Calculated properties

We ran WC on La3SnO (Pm-3m) (-0.8% biaxial strain in the (001) plane) and found that its calculated band gap is 0.00 eV.
When Ga3InN6Sc2 (Pm) is calculated with GW (G₀W₀@HSE06), the calculated band gap is 1.65 eV.
When hexagonal MoP (strained +3.6% in shear between [11-20] and [0001]) is calculated with HSE, the calculated band gap is 0.00 eV. When unstrained MoP (P-6m2) is measured, the band gap is 0 eV (a metal, no gap).
We ran HISS on Hf2S3Se3V (P3m1) and found that its calculated band gap is 0.00 eV.
When 6H-CSi (P63mc) ((0001) biaxial strain, ε = +2.4%) is calculated with GGA-PBEsol, the calculated band gap is 1.76 eV. When unstrained CSi (6H, P63mc) is measured, the band gap is 3.0 eV (indirect).
We ran HSE06+D3(BJ) on Hf2S4SeSnTe (Cm) (strained +1.12% in shear between [100] and [010]) (remark: doubtful) and found that its calculated band gap is 0.46 eV.
When ZrTiRu (I4mm) is calculated with HSE12s, the calculated band gap is 0.00 eV.
When BaC4N4PbS4 (C2) is calculated with BEEF-vdW, the calculated band gap is 2.89 eV.
When CuS2Y (P3m1) (constrained to the YCuSe2 lattice) is calculated with HSE, the calculated band gap is 2.80 eV.
We ran HISS on Al2CNOSc (R-3m) and found that its calculated band gap is 1.50 eV.
When O3ReZn (R-3) is calculated with DSH, the calculated band gap is 1.12 eV.
We ran HISS on ordered In0.8Al0.2P0.6Sb0.4 (Imm2) and found that its calculated band gap is 1.11 eV.
We ran HSE on ordered Si0.5Ge0.5 (P-4m2) (uniaxial [100] strain of +3%) and found that its calculated band gap is 0.72 eV. Experimentally, Si0.5Ge0.5 (alloy, amorphous) has an optical gap of 1.43 eV (film, hydrogenated a-Si,Ge:H, about 50 at.% Ge, magnetron sputtered, Tauc plot).
We ran LAK on ordered MgSe0.75Te0.25 (Cm) and found that its calculated band gap is 2.96 eV.
When Ga3AlAs2Bi2 (Pmm2) is calculated with HSE, the calculated band gap is 0.00 eV.
When ramsdellite O2Ti (constrained to the ZrO2 lattice) is calculated with GGA-PBEsol, the calculated band gap is 2.66 eV. When O2Ti (TiO2(B)) is measured, the band gap is 3.0 eV (n-type).
When ZnHfO3 (R3c) is calculated with DFT-LDA, the calculated band gap is 3.51 eV.
When MgB2C2 (Pnnm) is calculated with DFT-LDA, the calculated band gap is 1.26 eV.
When Li2O3Sn (Cmmm) is calculated with HSE, the calculated band gap is 4.15 eV.
We ran GGA-PBEsol on AlSnO3 (P-31m) (on the lattice of AlGeO3) and found that its calculated band gap is 2.59 eV.
When IrMoNiZn (I-4m2) is calculated with r²SCAN, the calculated band gap is 0.00 eV.
When AgI4Li3 (I-42m) is calculated with HSE, the calculated band gap is 4.47 eV.
We ran HSE on Y3LuB4 (Cm) (+1.6% biaxial strain in the (001) plane) and found that its calculated band gap is 0.00 eV.
We ran HISS on InGa5P3Bi3 (P3m1) and found that its calculated band gap is 0.00 eV.